## IrNa2O3 [No. 12]
PBE0 results
calculated Eg: 1.84 eV
expt.: band gap 0.34 eV (monoclinic layered honeycomb, single crystal, 130 K, angle-integrated photoemission with in-situ potassium deposition)

## LuCd4O10B3 [No. 8]
PBE0 results
calculated Eg: 4.45 eV

## HgYCsSe3 [No. 63]
HSE06 results
calculated Eg: 2.33 eV
expt.: optical gap 2.54 eV (orthorhombic, single crystal, (001) face)

## P2Se5 [No. 14]
B3LYP results
remark: it relaxed far from the starting structure
calculated Eg: 2.96 eV

## Cd2SrSb2 [No. 164]
B3LYP results
calculated Eg: 0.70 eV

## In4P6S18 [No. 14]
r²SCANh results
calculated Eg: 2.53 eV

## orthoferrite FeYO3, on the r2SCAN+U structure
r²SCANh results
calculated Eg: 3.10 eV
expt.: band gap 2.58 eV (indirect, n-type)

## α-BeCl2
r2SCAN results
calculated Eg: 7.20 eV

## AlI3 [No. 14]
r²SCANh results
calculated Eg: 4.26 eV

## antifluorite Na2Te
r²SCANh results
calculated Eg: 3.13 eV

## YCsTe3O8 [No. 148], on the r2SCAN structure
LC-ωPBE results
calculated Eg: 9.79 eV

## delafossite GaCuO2
r²SCAN+D4 results
calculated Eg: 1.34 eV
expt.: band gap 2.55 eV (powder, optical absorption)

## ZnCaOS [No. 186], on the r2SCAN structure
an optimally tuned hybrid with spin-orbit coupling results
calculated Eg: 4.92 eV
expt.: band gap 3.7 eV (experimental value quoted from Sambrook et al. 2007)

## Pb4V2O21Se6 [No. 43]
PBE0 results
calculated Eg: 4.55 eV

## Os2Si3 [No. 60]
B3LYP results
calculated Eg: 1.82 eV
expt.: band gap 2.3 eV (Ru2Si3 type, orthorhombic, 300 K, direct)

## chalcopyrite ZnGeAs2, on the r2SCAN structure
PBE0 results
calculated Eg: 1.61 eV
expt.: band gap 1.15 eV

## anti-ReO3 Cu3N, on the r2SCAN structure
HSE06 with spin-orbit coupling results
calculated Eg: 0.76 eV
expt.: band gap 1.75 eV

## marcasite RuP2, on the r2SCAN structure
PBEsol with ACBN0's U's results
calculated Eg: 0.53 eV
expt.: optical gap 0.8 eV (300 K, direct)

## bismuthinite (Bi2S3) [No. 62], on the r2SCAN+rVV10 structure
r²SCAN with spin-orbit coupling results
calculated Eg: 1.14 eV
expt.: band gap 1.3 eV (direct)

## chalcopyrite CdSiP2, on the r2SCAN structure
G0W0@r²SCAN, plus r²SCAN's shift by spin-orbit coupling results
calculated Eg: 2.12 eV
expt.: band gap 2.2 eV

## rock-salt BaO [No. 225], on the r2SCAN structure
DD-RSH-CAM with spin-orbit coupling results
calculated Eg: 4.55 eV
expt.: band gap 3.98 eV (NaCl structure, 2 K, direct, at X)

## tetragonal gamma-AlLiO2
r²SCAN+rVV10 results
calculated Eg: 5.47 eV

## rock-salt KBr [No. 225]
HSE06 results
calculated Eg: 5.54 eV
expt.: band gap 7.5 eV (rock-salt, approximate)

## rock-salt LiCl, on the r2SCAN structure
HISS results
calculated Eg: 8.53 eV
expt.: band gap 9.4 eV (rock salt, mostly low-temperature values)